With PBEsol, we obtain for HgZn7S6Te2 (space group P3m1) (+1% biaxial strain in the (0001) plane) a volume per atom of 22 Å^3/atom.

With PBEsol, we obtain for Nb3W intermetallic (space group #225) an incompressibility of 214 GPa.

When CuInSe2 (I-42d) is measured, the Debye temperature is 222 K (calorimetric, low-temperature heat capacity). With r2SCAN, we obtain for the copper indium selenide CuInSe2 (space group #156) a ΘD (elastic) of 213.7 K.

Calculations on Zr2MoAu intermetallic (space group #225) (+3% equibiaxial strain in (001)) with LDA yield a mean density of states in a window of roughly ±0.2 eV centred on EF of 0.809 states/eV per atom, a mean Fermi velocity ⟨vF⟩ of 3.870 10⁵ m/s, an elastic strain energy of 17.49 meV atom⁻¹ and an average in-plane stress (tensile positive) of 5.543 GPa.

Calculations on LaZr2Ga2 intermetallic (space group #69) with r2SCAN yield a volume per atom of 24 Å^3/atom.

With rVV10, we obtain for 1T-TaSe2 (space group P-3m1) (+1.6% uniaxial strain along [11-20], other dimensions held) (remark: without LO-TO splitting) a highest phonon wavenumber at q = 0 (without LO–TO splitting) of 247 cm^-1.

With r²SCAN+D3(BJ)+SOC, we obtain for HfVSe2Te2 (space group #10) a mean density of states in a window of roughly ±0.2 eV centred on EF of 0.329 states/eV per atom, a maximum site-projected spin moment of 1.718 Bohr magnetons and a max. abs. orbital moment on a single atom of 0.010 Bohr magnetons.

Calculations on PbSiO3 (space group #221) with HSE06 yield a minimum optical phonon frequency ω_min at the Γ point (imaginary modes negative) of 125.0 cm^-1.

With r2SCAN, we obtain for the lanthanum cadmium silicide LaCdSi (space group #109) a mean density of states in a window of roughly ±0.2 eV centred on EF of 0.561 states/eV per atom.

With HSE06, we obtain for In2Ga3As2Sb3 (space group #160) a volume per atom of 29 Å^3/atom.

Calculations on CdHfF6 (space group Fm-3m) (at 16 GPa) with r2SCAN yield a volume per atom of 16 Å^3/atom.

With PBEsol+DMFT, we obtain for the tantalum niobium telluride Ta5NbTe6 (space group #189) a largest persistent d-electron local moment in the paramagnet of 0.206 Bohr magnetons, a maximum equal-time d-shell moment of 1.808 Bohr magnetons and a quasiparticle mass renormalization of 1.033.

With HLE16, we obtain for KBaSF (space group #129) a computed bandgap energy of 4.1 eV.

Calculations on Pt3S2Se2Te2 (space group #156) with HSE06+D3(BJ) (remark: doubtful: it relaxed to a cell whose proportions differ from the given one's by over 8%) yield a mean density of states in a window of roughly ±0.2 eV centred on EF of 0.318 states/eV per atom.

With LDA, we obtain for ZrMo5 intermetallic (space group #123) a mean density of states in a window of roughly ±0.2 eV centred on EF of 0.600 states/eV per atom.

With PBEsol, we obtain for Ca3Al2Te6 (space group R3) a hole effective mass mh* harmonically averaged over directions of 1.028 mₑ, an isotropic shear modulus μ (Hill approximation) of 6.24 GPa, a Young's modulus (Voigt–Reuss–Hill average) of 16.85 GPa, an elastic stiffness constant C11 of 30.22 GPa and an elastic stiffness constant C12 of 23.12 GPa.